{"formula": "As1 S2 Y3", "sg": "P-3m1, #164", "xc": "PET-OMat-S (machine-learned potential)", "bulk modulus B_0 [GPa]": 85}
{"formula": "TiNiCuAl", "sg": "F-43m", "case": "-1% biaxial strain in the (001) plane", "xc": "r2SCAN meta-GGA", "DOS within ~0.2 eV of E_F [states/eV per atom]": 0.479, "mean Fermi velocity ⟨v_F⟩ [10⁵ m/s]": 3.263, "strain energy E_s [meV atom⁻¹]": 1.380, "average in-plane normal stress (+ tensile, − compressive) [GPa]": -1.671}
{"formula": "Ru4Zr3Ge", "sg": "Im-3m", "xc": "HSE06 hybrid DFT", "E_f [eV/atom]": -0.8}
{"formula": "beta-Y2Si2O7", "sg": "C2/m", "xc": "r2SCAN meta-GGA", "remark": "without LO-TO splitting", "highest optical phonon frequency at Γ [1/cm]": 1082}
{"formula": "BaLaZn2Sn2", "sg": "P-3m1", "case": "on the lattice of BaSrZn2Sn2", "xc": "HSE06 hybrid DFT", "DOS within ~0.2 eV of E_F [states/eV per atom]": 0.395}
{"formula": "C2 Ge1 Si3", "sg": "I-4m2, #119", "xc": "GFN1-xTB (tight binding)", "DOS within ~0.2 eV of E_F [states/eV per atom]": 0.079}
{"formula": "A15 V3Ni", "xc": "DFT (PBEsol)", "bulk modulus B_0 [GPa]": 219}
{"formula": "La1 Li1 S2", "sg": "I41/amd, #141", "case": "on the lattice of LiYS2", "xc": "HSE06 hybrid DFT", "calculated E_g [eV]": 2.4}
{"formula": "Al1 In1 O2", "sg": "Cm, #8", "xc": "HISS", "calculated minimum direct band gap [eV]": 1.259}
{"formula": "C2 P1 Sb1 Sc4", "sg": "P-6m2, #187", "xc": "DFT-LDA", "volume per atom [A^3/atom]": 16}
{"formula": "Ag1 Ba1 Sr1", "sg": "I4mm, #107", "xc": "PET-MAD-S 1.6 (machine-learned potential)", "frequency of the lowest Γ-point optical mode (negative values denote imaginary frequencies) [1/cm]": 52.40}
{"formula": "2H-tungsten diselenide", "case": "+1.2% shear strain between [11-20] and [1-100]", "xc": "HSE06+D3", "frequency of the lowest Γ-point optical mode (negative values denote imaginary frequencies) [1/cm]": 20.65}
{"formula": "Bi1 Fe2 Na1 O6", "sg": "R3, #146", "xc": "DFT (PBEsol)", "E_f [eV/atom]": -1.3}
{"formula": "Al1 Cu1 S1 Te1", "sg": "I212121, #24", "xc": "r2SCAN meta-GGA", "remark": "doubtful", "static dielectric constant": 9}
{"formula": "In6 P1 Sb5", "sg": "C222, #21", "case": "at 0.5 GPa", "xc": "r2SCAN meta-GGA", "frequency of the lowest Γ-point optical mode (negative values denote imaginary frequencies) [1/cm]": 39.53}
{"formula": "B1 Pd2", "sg": "C2/m, #12", "xc": "r2SCAN meta-GGA", "DOS within ~0.2 eV of E_F [states/eV per atom]": 0.340, "orientationally averaged unscreened plasma frequency [eV]": 5.654, "direction-averaged ρλ [10⁻¹⁶ Ω m²]": 10.51}
{"formula": "Mo1 Ru1 Ti1 V1", "sg": "F-43m, #216", "xc": "r2SCAN meta-GGA", "crystal density [g cm⁻³]": 8.579, "average nearest-neighbor distance ⟨d_NN⟩ [Å]": 2.649, "cell parameter a [Å]": 6.118, "mean bond length between the Ru site and its 8 nearest neighbours [Å]": 2.649}
{"formula": "MgPbF6", "sg": "Fm-3m", "xc": "MS0", "E_f [eV/atom]": -2.5}
{"formula": "Ga2AlN3", "sg": "I-4m2", "xc": "PBEsol+D3(BJ)", "volume per atom [A^3/atom]": 11}
{"formula": "Ag2 Ge1 Hg1 S2 Te2", "sg": "C2, #5", "case": "-1.5% uniaxial strain along [010]", "xc": "r2SCAN meta-GGA", "volume per atom [A^3/atom]": 27}
{"formula": "L12 TaIr3", "case": "at 4 GPa", "xc": "HISS", "calculated E_g [eV]": 0.0}
{"formula": "Mg1 Pt1 Sc1", "sg": "Cmcm, #63", "xc": "HISS", "DOS within ~0.2 eV of E_F [states/eV per atom]": 0.475}
{"formula": "Ga1 Pt5", "sg": "P-1, #2", "xc": "PET-OMat-S (machine-learned potential)", "volume per atom [A^3/atom]": 15}
{"formula": "tetragonal strontium carbide", "sg": "I4/mmm, #139", "case": "-3% biaxial strain in the (001) plane", "xc": "MACE-MPA-0+D3(BJ) (machine-learned potential)", "volume per atom [A^3/atom]": 17, "experiment": "unstrained SrC2 (I4/mmm): volume = 19.09 Å³/atom (diffraction)"}
{"formula": "Ba1 Ca1 Sr2 Te4", "sg": "P2/m, #10", "case": "+1% biaxial strain in the (100) plane, other dimensions held", "xc": "MGGAC", "calculated E_g [eV]": 2.5}
{"formula": "Co4N", "sg": "Pm-3m", "case": "+2% uniaxial strain along [111]", "xc": "DFT (PBEsol)", "volume per atom [A^3/atom]": 10}
{"formula": "KIBr2", "sg": "P63/mmc", "xc": "WC", "remark": "without LO-TO splitting", "highest optical phonon frequency at Γ [1/cm]": 209}
{"formula": "zirconium trisulfide (ZrS3)", "sg": "P21/m, #11", "case": "-2% uniaxial strain along [100]", "xc": "revM11", "calculated E_g [eV]": 7.0, "experiment": "unstrained ZrS3 (monoclinic, P21/m): optical gap = 2.17 eV (single crystal, optical transmission)"}
{"formula": "As2 Bi1 Cd2 Sb1 Sn2", "sg": "C2, #5", "case": "+1.2% uniaxial strain along [100]", "xc": "r2SCAN meta-GGA", "volume per atom [A^3/atom]": 32}
{"formula": "O5 Pb4 S3", "sg": "P1, #1", "xc": "r2SCAN meta-GGA", "DOS within ~0.4 eV of E_F [states/eV per atom]": 0.330}
{"formula": "Ge1 Si1 Ta1", "sg": "I4mm, #107", "xc": "DFT (PBEsol)", "phonon-induced electrical resistivity parallel to the basal plane at room temperature [μΩ cm]": 9.040, "c-axis ρ_e-ph at room temperature [μΩ cm]": 12.40, "electron-phonon coupling strength λ": 0.272, "mean free path of electrons at room temperature [nm]": 13.83, "experiment": "Ge1 Si1 Ta1 (P6222): resistivity = 60 μΩ cm (298 K)"}
{"formula": "Al2 Nb1 Rh1", "sg": "P4/mmm, #123", "xc": "HSE06 hybrid DFT", "remark": "doubtful: it includes the strain energy of another functional's geometry", "E_f [eV/atom]": -0.9}